Calculated properties

[DFT (PBEsol)] FeMnMo4B4 [P4/m], (001) in-plane biaxial strain of +2%: V/N = 10.5 Å³ per atom
[DFT (PBE)] Ga2InP3 [P63mc]: v_t (polycrystal) = 3.132 km s⁻¹, Debye temperature (elastic) = 365.7 K
[DFT (PBEsol)] kyanite (Al2SiO5) [P-1], +1.5% uniaxial strain along [001]: direction-averaged hole mass m_h (harmonic mean) = 2.365 m0, strain energy = 1.782 meV per atom, uniaxial stress (tension positive) = 4.396 GPa
[DFT (r2SCAN)] AlIn2P2Sb [I-4m2] (remark: without LO-TO splitting): highest phonon wavenumber at q = 0 (without LO–TO splitting) = 379 cm-1
[PET-OMat-S (machine-learned potential)] Ge4SnC3 [P3m1]: frequency of the lowest Γ-point optical mode (negative values denote imaginary frequencies) = 58.22 cm-1
[SevenNet-l3i5 (machine-learned potential)] bcc lanthanum metal: V/N = 37.5 Å³ per atom [observed: La (Fm-3m): volume = 37.03 Å³/atom (diffraction)]
[DFT (LDA)] Ge3Si3N8 [R3]: lattice constant a = 9.341 Å, c = 5.736 Å, calculated density = 4.761 g/cm^3, average nearest-neighbor distance = 1.759 Å, minimum distance from Si to its nearest neighbors = 1.727 Å, first-shell Si bond distance (max.) = 1.780 Å
[MACE-MPA-0 (machine-learned potential)] Nb2TaNa3O9 [Amm2]: formation enthalpy = -2.64 eV/atom
[r2SCAN+rVV10] Ca2BiTaO6 [Pmm2]: V/N = 16.2 Å³ per atom
[r2SCAN+D4] wurtzite AlN [P63mc], +3% biaxial strain in the (0001) plane: frequency of the lowest Γ-point optical mode (negative values denote imaginary frequencies) = 260.3 cm-1, ε_∞ (isotropic average) = 4.265 [observed: unstrained AlN (P63mc): electronic permittivity = 4.6]
[DFT (r2SCAN)] VNb4Se8 [P63/mmc], at a pressure of 2 GPa: V/N = 20.2 Å³ per atom
[SevenNet-0 (machine-learned potential)] ordered LiTa0.5Nb0.5O3 [C2]: frequency of the lowest Γ-point optical mode (negative values denote imaginary frequencies) = 26.66 cm-1
[DFT (PBEsol)] cobalt metal (Co) [Fm-3m]: calculated density = 9.440 g/cm^3, average nearest-neighbor distance = 2.447 Å, lattice constant a = 3.461 Å, mean distance d_avg of the 12 nearest atoms from the Co site = 2.447 Å [observed: density = 8.793 g/cm³ (fcc, 298 K, X-ray), a = 3.537 Å]
[DFT (PBE)] ScYSb4 [Amm2], at a pressure of 1 GPa: lattice constant a = 4.394 Å, lattice parameter b = 4.292 Å, c = 16.32 Å, calculated density = 6.701 g/cm^3, average nearest-neighbor distance = 3.107 Å, minimum distance from Sb to its nearest neighbors = 3.071 Å
[PBE0@PBE] SnRb2O2 [P212121]: theoretical minimum direct energy gap = 3.780 eV
[PBE+D3] ordered Sn0.75Ge0.25O2 [P2/m]: formation enthalpy = -1.38 eV/atom